First-principles data

alpha-PbO2-type calcium chloride
functional: PET-OMAD-S (machine-learned potential)
bulk elastic modulus: 30 GPa

PtSi2Zr2 [#71]
functional: SevenNet-0 (machine-learned potential)
bulk elastic modulus: 170 GPa

cadmium indium telluride [#121]
functional: HSE06
calculated lowest direct band-gap energy E_dir: 1.331 eV
experiment: CdIn2Te4 (I-4): smallest direct gap 1.25 eV (293 K, unpolarized, optical absorption)

Al2AsGa2P3 [#42]
functional: PBEsol
volume: 20.9 Å^3/atom

Ca4Ni [#221]
functional: SCAN+rVV10
volume: 34.2 Å^3/atom

Ga3AlP2Sb2 [Cmm2], +1.5% uniaxial strain along [001]
functional: r2SCAN
remark: without LO-TO splitting
ω_max(Γ): 386 1/cm

HgLuO2Y [#107], using the YLuAgO2 cell parameters
functional: MACE-MPA-0 (machine-learned potential)
softest optical mode frequency at q = 0 (negative if unstable): 49.61 1/cm

Cu2O6SiSn [#25]
functional: LDA+U
remark: not the ground state
net magnetization: 0.20 μ_B/atom

Ba3La [#65]
functional: HISS
density of states within about 0.2 eV of the Fermi energy: 1.066 states/eV per atom
GH: 7.20 GPa
E_VRH: 17.92 GPa
Poisson's ratio from the Hill-averaged bulk and shear moduli: 0.245
longitudinal acoustic velocity (polycrystalline average): 2.320 km s⁻¹
transverse sound velocity vt of the polycrystalline aggregate: 1.348 km s⁻¹

PtSeS [P2/m]
functional: HSE06
calculated E_gap: 0.93 eV

Al4AsN2P [#160]
functional: r2SCAN+SOC
volume: 15.5 Å^3/atom

Mg4SeTe3 [#186]
functional: PBEsol+D3
remark: doubtful: it includes the strain energy of another functional's geometry
ΔEf: -0.90 eV/atom

Ge3Sn [#115], applied [110]–[001] shear of +2.25%
functional: GFN1-xTB (tight binding)
strain energy Es: 1.374 meV per atom
shearing stress (τ): 0.723 GPa

Cl6Mo [#162], at 2 gigapascals
functional: LDA
volume: 20.4 Å^3/atom

Sr3ZnO4 [I-42m]
functional: PBEsol
remark: without LO-TO splitting
ω_max(Γ): 496 1/cm

BaO3Pd [#186], -2.4% [11-20] uniaxial strain
functional: B3PW91
calculated lowest direct band-gap energy E_dir: 3.752 eV

NbAuAl [I4mm]
functional: PBEsol
density of states within about 0.2 eV of the Fermi energy: 0.581 states/eV per atom
mean carrier speed at the Fermi energy: 3.712 10⁵ m/s
GH: 63.18 GPa
E_VRH: 168.6 GPa
isotropically averaged Drude plasma energy: 4.080 eV
ħω_p,ab: 4.525 eV

FeO2 [P42nm], +0.8% uniaxial strain along [100]
functional: HSE06
calculated E_gap: 1.26 eV

AsCd2Ge2P3 [#5]
functional: PET-MAD-S 1.6 (machine-learned potential)
remark: without LO-TO splitting
ω_max(Γ): 365 1/cm

L12 CrPd3
functional: r2SCAN+rVV10
volume: 14.6 Å^3/atom

Ca2LaNbO6 [R3]
functional: r2SCAN+rVV10
remark: doubtful
electron effective mass: 2.81 m_e

LiNbO3-type magnesium metatitanate, +2% [11-20] uniaxial strain
functional: rigid-ion Morse (force field)
volume: 10.4 Å^3/atom
experiment: unstrained MgTiO3 (R-3): volume 10.25 Å³/atom (diffraction)

C2V2Zr [#71], using the ZrTa2C2 cell parameters
functional: LDA
density of states within about 0.2 eV of the Fermi energy: 0.486 states/eV per atom

FScSe [#12]
functional: rVV10
bulk elastic modulus: 71 GPa

Al4As3BSb2 [#8]
functional: PBEsol
GH: 41.07 GPa
E_VRH: 103.4 GPa
Poisson's ratio from the Hill-averaged bulk and shear moduli: 0.259
Vickers hardness HV from an empirical formula: 6.201 GPa
longitudinal acoustic velocity (polycrystalline average): 5.453 km s⁻¹

WSe3 [Im-3]
functional: r2SCAN+rVV10+SOC
ΔEf: -0.20 eV/atom

BaLaSn2Ge2 [P-3m1]
functional: PET-OMat-S (machine-learned potential)
softest optical mode frequency at q = 0 (negative if unstable): 65.19 1/cm

Au2Bi2O2SSe [#99]
functional: vdW-DF2
remark: doubtful: the gap is so narrow that the bands may be crossed or inverted
calculated E_gap: 0.10 eV

PdPt [#194], using the PtAu cell parameters
functional: revTPSS
density of states within about 0.2 eV of the Fermi energy: 2.011 states/eV per atom
mean carrier speed at the Fermi energy: 2.802 10⁵ m/s

ThOHF [R-3m]
functional: rVV10
C13: 17.76 GPa
C33: 53.65 GPa
C44: 4.32 GPa
Poisson's ratio from the Hill-averaged bulk and shear moduli: 0.352

AgLi2PS4 [#121]
functional: PBEsol
C13: 34.70 GPa
C33: 47.33 GPa
C44: 14.81 GPa
Poisson's ratio from the Hill-averaged bulk and shear moduli: 0.350
longitudinal acoustic velocity (polycrystalline average): 4.541 km s⁻¹
transverse sound velocity vt of the polycrystalline aggregate: 2.180 km s⁻¹

Au2KP2 [#139], using the KRh2P2 cell parameters
functional: HISS
density of states within about 0.2 eV of the Fermi energy: 0.444 states/eV per atom